Simulation summary

Formula & Space group & System & Theory & Volume [Å3/atom] & lab value \\
\hline
wurtzite CdS & P63mc & -1.2% uniaxial strain along [0001] & Stillinger-Weber (force field) & 25 & unstrained CdS (P63mc): volume 25.12 Å³/atom (diffraction) \\